Calculated properties

Q: What does rSCAN give for ordered Sc<sub>0.8</sub>Al<sub>0.1</sub>In<sub>0.1</sub>N [No. 83] (remark: doubtful)?
A: The m<sub>e</sub>* is 0.39 m₀.

Q: What does DFT-PBEsol give for a neutral Ga interstitial in Ga2BiSe4 [P4/nnc] (28-atom cell, from the pure elements)?
A: The defect formation enthalpy ΔH<sub>f</sub> is 0.8 eV.

Q: What does DFT-PBE give for MgGeO<sub>3</sub> [No. 12]?
A: The mean atomic volume is 10 Å3/atom.
When MgGeO3 (C2/c) is measured, the volume is 10.88 Å³/atom (293 K, diffraction).

Q: What does DFT (LDA) give for the V<sub>Cd</sub><sup>×</sup> defect in CdCl<sub>2</sub> [No. 166] (48-atom cell, Cd-rich) (remark: doubtful: it includes the strain energy of another functional's geometry)?
A: The defect formation enthalpy ΔH<sub>f</sub> is 5.7 eV.

Task: estimate the PET-OMAD-S (machine-learned potential) result for Cs<sub>2</sub>GeCS [No. 187].
Answer: formation energy from the elements 0.3 eV per atom

Q: What does DFT-PBE give for a (10-10)-oriented surface of RbC<sub>8</sub> [No. 191] (8.6 Å film)?
A: The E<sub>surf</sub> is 2.5 J m-2.

Task: estimate the DFT-PBE result for ordered Cs<sub>0.25</sub>Rb<sub>0.75</sub>Cl<sub>0.5</sub>Br<sub>0.5</sub> [No. 139] (remark: doubtful).
Answer: hole effective mass m<sub>h</sub>* harmonically averaged over directions 1.658 m₀

Q: What does DFT-PBEsol give for CsCrCl<sub>3</sub> [No. 12] (remark: not the ground state)?
A: The lattice constant a is 12.41 Å, the b-axis lattice constant is 7.111 Å, the c is 6.125 Å, the density ρ is 3.580 g/cm^3, the mean nearest-neighbor separation is 2.613 Å and the lattice parameter β (conventional cell) is 91.06 deg.